{"formula": "Al3PAs2", "sg": "Cmc2_1", "xc": "GFN1-xTB (tight binding)", "bulk modulus [GPa]": 68}
{"formula": "MnNbVO6", "sg": "P1", "xc": "r2SCAN meta-GGA", "computed band gap [eV]": 0.73}
{"formula": "hexagonal Li3P", "sg": "P6_3/mmc", "xc": "PBEsol+D3(BJ)", "volume [Å³ per atom]": 13.7, "lab value": "volume = 14.63 Å³/atom (167 K, diffraction)"}
{"formula": "Hf2CrN", "sg": "Immm", "xc": "r2SCAN meta-GGA", "remark": "doubtful: the run may have ended in a false, metastable or unconverged electronic or spin state", "lowest optical phonon at the zone centre (negative if imaginary) [cm⁻¹]": 127.9}